DFT results

According to DFT (PBEsol), LuNiSi3 (Cmmm, #65) has a formation enthalpy of -0.74 eV atom⁻¹. According to r²SCANh, hexagonal Pr2O3 (based on the r2SCAN crystal structure) (remark: 4f levels left out) has a computed lowest direct bandgap of 5.32 eV. At the DFT-LDA level, tetragonal TlInSe2 (I4/mcm) shows a G (polycrystalline average) of 16.9 GPa, an isotropic modulus of elasticity E of 43.8 GPa, an isotropic Poisson ratio ν of 0.294, a second-order elastic constant C11 of 53.9 GPa, a second-order elastic constant C12 of 21.7 GPa and a second-order elastic constant C13 of 22.1 GPa. In experiments on it, the C11 is 42.11 GPa (single crystal, ultrasonic pulse-echo overlap), the C12 is 12.59 GPa (single crystal, ultrasonic pulse-echo overlap) and the C13 is 8.93 GPa (single crystal, ultrasonic pulse-echo overlap). At the PBE+U level, jamesonite Pb4FeSb6S14 (remark: it relaxed far from the starting structure) shows a volume of 25.6 Å^3/atom. In experiments on Pb4FeSb6S14 (P21/c), the volume is 23.81 Å³/atom (diffraction). According to r2SCAN meta-GGA, CdI2-type VCl2 (P-3m1) has a spin magnetic moment μ_S on the vanadium atom of 2.45 Bohr magnetons. At the optB88-vdW level, B1 MgO shows a formation enthalpy of -3.02 eV atom⁻¹. Experimentally, it has a formation enthalpy of -601 kJ/mol (298 K). At the optB88-vdW level, La5Si3 (I4/mcm, #140) shows a unit cell dimension a of 8.019 angstrom and a cell parameter along the c axis of 13.833 angstrom. In the lab, it shows a = 7.976, c = 14.107 Å (diffraction). According to r2SCAN meta-GGA, cubic Laves phase GdFe2 has a magnetic moment of 1.15 Bohr magnetons per atom. Experimentally, GdFe2 (Fd-3m) has a saturation moment per atom of 1.12 μB (C15).